Computed values

GW (G0W0 from PBEsol) gives sinoite (disilicon dinitride oxide) ((100)-plane biaxial strain: -0.8%) a calculated direct band gap of 7.230 eV.
rSCAN predicts that LiZrPtIn (space group F-43m) has a volume per atom of 17.2 Å^3/atom.
MS1 gives BiNbO4 (bismuth niobate) (space group I41/amd, No. 141) a directional harmonic mean hole mass ⟨1/m_h*⟩⁻¹ of 0.633 m_0.
GLLB-SC predicts that ordered Mg0.5Cd0.5SiAs2 (space group I-4, No. 82) has an electron band mass of 0.19 m_0.
DFT-PBEsol gives Fr2AsCl5 (space group I4mm, No. 107) a volume per atom of 35.4 Å^3/atom.
EAM (force field) predicts that AgCuAl4 (space group P3m1) has a volume per atom of 16.0 Å^3/atom.
PET-OMAD-S+D3(BJ) (machine-learned potential) gives inverse spinel magnesium gallate (space group Imma, No. 74) a κ_l,avg (300 K) of 29.08 W/(m·K) and a directionally averaged lattice thermal conductivity at 300 K without isotope scattering of 29.65 W/(m·K). Measurements on MgGa2O4 (spinel, Fd-3m) find a thermal conductivity of 16.26 W/(m K) (single crystal, 298 K).
DFT-r2SCAN gives IrMo (space group P4/mmm, No. 123) a volume per atom of 14.8 Å^3/atom. As measured, IrMo (Pmma) has a volume of 14.64 Å³/atom (diffraction).
HSE06+D3 predicts that MgZnAsI (space group R-3m) has a volume per atom of 24.7 Å^3/atom.
DFT-HSE06 gives ordered Mg0.5Cd0.25Zn0.25O (space group R-3m, No. 166) (P = 10 GPa) a calculated direct band gap of 3.709 eV.
DFT-r2SCAN gives YNa2Ba (space group P4/mmm, No. 123) a ρ_calc of 2.765 g/cm3, an average nearest-neighbor distance of 3.709 Å, a lattice constant a of 3.709 Å, a unit cell dimension c of 11.89 Å and an average nearest-neighbor distance at the 13-coordinate Na site of 3.986 Å.
PBEsol+U predicts that SrTiF6 (strontium hexafluorotitanate) (space group R-3m, No. 166) has a lowest Γ-point phonon frequency excluding acoustic modes (imaginary reported as negative) of -36.96 cm^-1, an orientationally averaged electronic relative permittivity ε_r,∞ of 2.616, a long-wavelength refractive index n_∞ averaged over polarisation directions of 1.617 and an extraordinary minus ordinary refractive index of 0.044.
SevenNet-0 (machine-learned potential) predicts that TiNH (space group F-43m, No. 216) (constrained to the ZrNH lattice) has a lowest Γ-point phonon frequency excluding acoustic modes (imaginary reported as negative) of -343.3 cm^-1.
DFT-r2SCAN gives ordered InSnI0.5Br2.5 (space group Cm, No. 8) a volume per atom of 37.4 Å^3/atom.
DFT-r2SCAN gives AgCu5 (space group P4/mmm) (at 20 GPa) a lattice constant a of 2.588 Å, a unit cell dimension c of 10.05 Å, a ρ_calc of 10.49 g/cm3, an average nearest-neighbor distance of 2.441 Å, a minimum first-shell coordination distance d_min of Cu of 2.411 Å and a maximum distance from Cu to its first-shell neighbors of 2.627 Å.
DFT-PBEsol predicts that SnScTe (space group P4/nmm, No. 129) (P = 1 GPa) has a near-Fermi-level density of states (DOS, window half-width ≈ 0.2 eV) of 0.495 states/eV per atom.